Crystal  Symmetry  System  measured  Theory  Remark  Highest zone-center phonon frequency [cm-1]
CdSe3TeZn3  #8  +3% [001] uniaxial strain  -  DFT (PBEsol)  without LO-TO splitting  201
Au2Pd2In  C2/m  -  -  SevenNet-l3i5 (machine-learned potential)  without LO-TO splitting  152
CuRhScSi2  #119  -  -  r2SCAN meta-GGA  without LO-TO splitting  494
HfMoGaC  P-3m1  -  -  PET-OMAD-S (machine-learned potential)  without LO-TO splitting  639
Cd2Mg2SSe3  #156  -  -  PET-OMat-S+D3(BJ) (machine-learned potential)  without LO-TO splitting  357
H2SSi  #8  -  -  r²SCAN+rVV10  without LO-TO splitting  4377
Cd3Hg2SeTe4  #160  (10-10) plane strained biaxially by -0.8%  -  Stillinger-Weber (force field)  without LO-TO splitting  236
BiISe  #12  -  BiISe (Pnma): highest zone-centre phonon 181 cm⁻¹ (film, Raman)  rev-vdW-DF2  without LO-TO splitting  174
NiSi2  #225  (110) plane strained biaxially by +2.25%  -  DFT (PBEsol)  without LO-TO splitting  334
AuTlBr4  C2/m  -2.25% biaxial strain in the (010) plane, other dimensions held  -  rVV10  without LO-TO splitting  225
Cd4ZnSeTe4  I-4m2  -2.25% biaxial strain in the (001) plane  -  DFT (PBEsol)  without LO-TO splitting  190
Y3O4I  P4/mmm  -  -  DFT (PBEsol)  without LO-TO splitting  548